compound; space group; observed; method; result
CaZnOS (calcium zinc oxysulfide); P6_3mc, hexagonal; band gap 4.27 eV (powder, diffuse reflectance); hybrid DFT (HSE06); computed least direct gap 4.04 eV
GdVO4 (gadolinium vanadate); I4_1/amd, tetragonal; -; hybrid DFT (HSE06); "computed least direct gap 4.52 eV; computed band gap with spin-orbit coupling 4.52 eV"
Ag2InGaSe4; I-4; AgGa0.5In0.5Se2 (alloy, I-42d): band gap 1.4 eV (optical transmission edge); DFT (r2SCAN); computed least direct gap 0.62 eV
Hf3O8Sn; P1, triclinic; -; hybrid DFT (HSE06); "computed least direct gap 5.37 eV; computed band gap with spin-orbit coupling 5.35 eV"
O8SnTi3; P2, monoclinic; -; hybrid DFT (HSE06); "computed least direct gap 4.17 eV; computed band gap with spin-orbit coupling 4.01 eV"
ZnGaPS; R3m; -; hybrid DFT (HSE06); "computed least direct gap 2.90 eV; computed band gap with spin-orbit coupling 2.75 eV"
La2NiO6Zn; R-3, rhombohedral; -; r2SCAN+U; computed least direct gap 1.64 eV
S2SeZn3; Cc, monoclinic; -; DFT (r2SCAN); computed least direct gap 2.36 eV
Se2TeZn3; Cc, monoclinic; -; hybrid DFT (HSE06); "computed least direct gap 2.21 eV; computed band gap with spin-orbit coupling 2.02 eV"